rutile tin dioxide by DFT (PBEsol) → formation energy per atom -1.7 eV per atom [measured: formation enthalpy -138.8 kcal/mol, or -2.006 eV/atom (rutile)]
AgBiP2Se6 (R-3) by r2SCAN meta-GGA → formation energy per atom -0.2 eV per atom
calcium hexaboride (CaB6) (Pm-3m) by rev-vdW-DF2 → formation energy per atom -0.4 eV per atom [measured: formation enthalpy -28.6 kcal/mol (298 K)]
CeCo3B2 (P6/mmm) by BEEF-vdW → formation energy per atom -0.4 eV per atom
In2S5Zn2 (R3m) by HSEsol → formation energy per atom -0.7 eV per atom
monoclinic cupric oxide by optB88-vdW → formation energy per atom -0.8 eV per atom [measured: formation enthalpy -37.6 kcal/mol (tenorite, 298 K)]
BaO5Sm2Zn (Pnma) by B3LYP → formation energy per atom -3.1 eV per atom
Ruddlesden-Popper Sr2TiO4 (I4/mmm) by PET-OMat (a learned potential that was trained on PBE), at its own relaxed structure and not DFT's → formation energy per atom -3.0 eV per atom [measured: formation enthalpy -2288 kJ/mol (298 K, Kubaschewski's thermochemical tables)]
ZrIrSn (P-62c) by DFT (PBE) → formation energy per atom -0.7 eV per atom
tetragonal magnesium fluoride by PET-MAD (a learned potential that was trained on r2SCAN), at its own relaxed structure and not DFT's → formation energy per atom -3.8 eV per atom [measured: formation enthalpy -263.5 kcal/mol (single crystal, 298 K)]
iron oxychloride (FeOCl) (Pmmn) by vdW-DF-cx → formation energy per atom -1.1 eV per atom [measured: formation enthalpy -411 kJ/mol (powder, 298.15 K, HCl solution calorimetry)]
AgGeYb (P-62m) by r2SCAN meta-GGA → formation energy per atom -0.6 eV per atom
Bi3CsSe5 (Pnma) by HSE06+D3 → formation energy per atom -0.7 eV per atom
Cd3As2 (I41/acd) by PBE+D3 → formation energy per atom 0.0 eV per atom [measured: formation enthalpy -56.01 kJ/mol (emf of a molten-salt cell)]
Li3BO3 (P21/c) by revPBE → formation energy per atom -2.1 eV per atom
rhombohedral cesium germanium chloride by optB88-vdW → formation energy per atom -1.6 eV per atom
Pd2TiIn (Fm-3m) by r2SCAN0 → formation energy per atom -0.8 eV per atom
xenotime-type lutetium phosphate by rVV10 → formation energy per atom -3.1 eV per atom [measured: formation enthalpy -1956 kJ/mol (powder, 298.15 K, oxide-melt solution calorimetry)]
GeIr (Pnma) by DFT (PBE) → formation energy per atom -0.3 eV per atom [measured: formation enthalpy -66.2 kJ/mol (by direct synthesis calorimetry)]
sodium borohydride (NaBH4) (P42/nmc) by r2SCANh → formation energy per atom -0.4 eV per atom [measured: NaBH4 (I, Fm-3m): formation enthalpy -43.82 kcal/mol]
EuGeLi2S4 (I-42m) by DFT (PBE) → formation energy per atom -1.2 eV per atom
Ru2TiGe (Fm-3m) by DFT-LDA → formation energy per atom -0.7 eV per atom
olivine cadmium orthogermanate by r2SCANh → formation energy per atom -1.6 eV per atom
defect chalcopyrite CdIn2Te4 (I-4) by r2SCAN+D3 → formation energy per atom -0.5 eV per atom